[PET-OMAD-S (machine-learned potential)] Nb2WMo3 in #35: Hill shear modulus = 74.69 GPa, Young's modulus E in the Hill approximation = 201.3 GPa, ν_VRH = 0.348, isotropic aggregate VP = 5.316 km s⁻¹, transverse elastic wave velocity in the polycrystal = 2.569 km s⁻¹, Debye characteristic temperature from elastic data = 340.6 K
[HSE] Ba4BiTeSBr in #119: theoretical E_gap = 1.1 eV
[PBEsol on HSE06 bands+SOC] Ca2SnS3 in #164: mean mobility of electrons over crystal directions at 300 K = 54.01 cm2/V·s, electron mobility perpendicular to the c axis at 300 K = 65.17 cm2/V·s, 300 K electron mobility along the crystallographic c-axis = 31.69 cm2/V·s
[r²SCAN] CuAl2-type AgIn2, (110) in-plane biaxial strain of -4.5%: mean atomic volume = 22 A^3/atom; vs experiment: unstrained AgIn2 (I4/mcm): volume = 22.17 Å³/atom (diffraction)
[evGW0@r2SCAN] K5Li3O4 in #215: theoretical E_gap = 3.8 eV
[GGA-PBEsol] Na2SrGeCl6 in #146, in the unit cell of Ag2SrGeCl6: low-frequency dielectric constant = 10
[HSE] Cr6AlGe in Pm-3: average DOS within approximately ±0.2 eV of the Fermi level = 0.533 states/eV per atom, Hill shear modulus = 142.3 GPa, Young's modulus E in the Hill approximation = 360.3 GPa, elastic stiffness constant C11 = 495.2 GPa, elastic stiffness constant C12 = 137.0 GPa, elastic stiffness constant C44 = 122.0 GPa
[MS-B86bl] BaLiCuSi in #160: formation energy from the elements = -0.2 eV/atom
[GGA-PBEsol] Cd4S3Te in P-4m2 (remark: doubtful): hole conductivity effective mass (directional harmonic mean) = 0.205 mₑ
[LDA+SOC] B2 YRh: average DOS within approximately ±0.2 eV of the Fermi level = 0.525 states/eV per atom, average Fermi velocity = 4.720 10⁵ m/s
[GGA-PBEsol] BaSrCa4La2Ni2 in #139: average DOS within approximately ±0.4 eV of the Fermi level = 0.946 states/eV per atom, highest Γ-point phonon frequency of the simulation cell = 193.5 1/cm, mixing energy relative to SrCa2LaNi and BaCa2LaNi in the P4/mmm structure = -0.761 meV per atom
[HSE] Ba2AlAsO6 in Fm-3m: mean atomic volume = 12 A^3/atom
[HSE] Y2NiAuC in P4/mmm: elastic stiffness constant C33 = 238.9 GPa, elastic stiffness constant C44 = 37.98 GPa, ν_VRH = 0.317, isotropic aggregate VP = 4.687 km s⁻¹, transverse elastic wave velocity in the polycrystal = 2.428 km s⁻¹, Debye characteristic temperature from elastic data = 307.5 K
[GGA-PBEsol] Al2PBi in I-42d: formation energy from the elements = -0.2 eV/atom
[HSE] Ba2LaNbO6 in #12, -1% [100] uniaxial strain: theoretical minimum direct band gap = 4.740 eV, energy difference ΔE with respect to the unstrained lattice = 0.825 meV per atom, uniaxial tensile stress (negative in compression) = -1.651 GPa
[PET-OMat-S+D3(BJ) (machine-learned potential)] CB4Cl6O in #160 (remark: without LO-TO splitting): maximum zone-center phonon frequency (no LO-TO splitting) = 2135 1/cm